DFT results

Compound & Symmetry & System & Functional & Remark & Result & measured \\
\hline
α-BeCl2 & Ibam, no. 72 & - & PBE+D3(BJ) & doubtful & electron effective mass 0.67 m_e & - \\
NaInW2O8 & P2, no. 3 & - & DFT (PBEsol) & - & computed band gap 3.03 eV & - \\
HgZn5O6 & P3m1 & - & SevenNet-0 (machine-learned potential) & - & lowest optical phonon at the zone centre (negative if imaginary) 20.65 cm⁻¹ & - \\
wurtzite BAs & P63mc & - & revTPSS & - & energy relative to the zinc blende structure 6.55 meV/atom & - \\
SnGeSe2 & - & sheet, +3.6% biaxial strain in its plane & HSEsol & - & ionization potential 5.56 eV & - \\
ordered ReS1.5Se0.5 & P3m1, no. 156 & with the lattice vectors of W2S3Se & DFT (LDA) & - & magnetic moment 0.00 μB/atom & - \\
ordered W0.5Mo0.5O3 & P4/mmm, no. 123 & at p = 15 GPa & DFT (PBEsol) & - & change in volume -5.550 % & - \\
ordered Sn0.875Si0.125 & P3m1, no. 156 & ε_biax = +1.5% in the (10-10) plane & DFT (PBE) & - & computed band gap 0.00 eV & - \\
ordered CuTe0.5Se0.5 & P-6m2, no. 187 & - & MS2 & - & volume 18.0 Å³/atom & - \\
t-Se & - & - & PET-OMat-S+D3(BJ) (machine-learned potential) & - & volume 25.3 Å³/atom & volume 26.10 Å³/atom (diffraction) \\
GaAl4As5 & Imm2 & - & r²SCAN+D3(BJ) & doubtful: it includes the strain energy of another functional's geometry & formation energy -0.57 eV/atom & - \\
Ru3CoAl6 & P3m1, no. 156 & +1% [1-100] uniaxial strain & SevenNet-l3i5 (machine-learned potential) & - & energy relative to the unstrained cell 0.497 meV/atom; uniaxial stress, positive in tension 1.034 GPa & - \\
stannite-type Cu2ZnSnSe4 & - & at p = 4 GPa & DFT (PBEsol) & - & change in volume -5.198 % & - \\
CoAgSn2 & Pmn21, no. 31 & - & AM05 & - & density of states within about 0.2 eV of the Fermi level 0.441 states/eV per atom & - \\
BaSr2Nb3O9 & P4/mmm, no. 123 & - & rev-vdW-DF2 & - & volume 13.6 Å³/atom & - \\
HfSn3S7Se & - & 2D sheet & DFT (PBE) & - & mean in-plane Young's modulus of the sheet 59.08 N/m & - \\